Q: What does DFT-PBEsol give for YTl (space group R-3m)?
A: The calculated band gap is 0.00 eV.

In experiments on FeAs2 (Pnnm), the band gap is 0.2 eV (marcasite).
Q: What does GW (G0W0 from PBE) give for löllingite (FeAs2)?
A: The calculated band gap is 0.41 eV.

Q: What does HSE06@PBE give for Sr2ZnN2 (space group I4/mmm) (at 5 GPa)?
A: The calculated band gap is 1.82 eV.

Experiment gives IrSe2 (Pnma) an optical gap of 1.0 eV (298 K, approximate).
Q: What does DFT-r2SCAN give for IrSe2 (space group P42/mnm)?
A: The calculated band gap is 0.00 eV.

In experiments on unstrained ZnSe0.5Te0.5 (alloy, F-43m), the band gap is 2.3 eV.
Q: What does DFT-PBEsol give for ordered ZnSe0.5Te0.5 (space group P-4m2) (-3.6% biaxial strain in the (001) plane, other dimensions held)?
A: The calculated band gap is 1.02 eV.

Q: What does HSE06@PBE give for layered alpha-LiAlO2?
A: The calculated band gap is 8.29 eV.

Task: estimate the PBE0@PBE result for antifluorite Li2Se (space group Fm-3m).
Answer: calculated band gap 4.44 eV

Experiment gives Cu (Fm-3m) at ambient pressure a band gap of 0 eV (a metal, no gap).
Task: estimate the DFT-r2SCAN result for fcc Cu (at 3 GPa).
Answer: calculated band gap 0.00 eV

Q: What does PW91 give for antifluorite Na2S (space group Fm-3m)?
A: The calculated band gap is 2.49 eV.

Q: What does DFT-r2SCAN give for CaCu5 (space group P6/mmm) (on the lattice of SrCu5)?
A: The calculated band gap is 0.00 eV.

Task: estimate the PBE0 result for AlBPSb (space group P3m1) (+2.4% uniaxial strain along [0001]).
Answer: calculated band gap 1.84 eV

Q: What does HSE06@PBE give for antifluorite K2PtCl6?
A: The calculated band gap is 3.12 eV.

Experiment gives CaF2 (fluorite, Fm-3m) at ambient pressure a band gap of 12.0 eV.
Q: What does GW (G0W0 from PBE) give for fluorite CaF2 (at 4 GPa)?
A: The calculated band gap is 10.87 eV.

Measurements on unstrained AlN (P63mc) find a band gap of 5.9 eV.
Q: What does GW (G0W0 from PBEsol) give for wurtzite AlN (space group P63mc) (-1% biaxial strain in the (0001) plane)?
A: The calculated band gap is 6.01 eV.

Measurements on InP (F-43m) find a band gap of 1.35 eV (sphalerite, at Γ).
Q: What does WC give for ZB InP?
A: The calculated band gap is 0.52 eV.

Q: What does DFT-PBEsol give for SrMg2N2 (space group P-3m1) (on the lattice of CaMg2N2)?
A: The calculated band gap is 1.90 eV.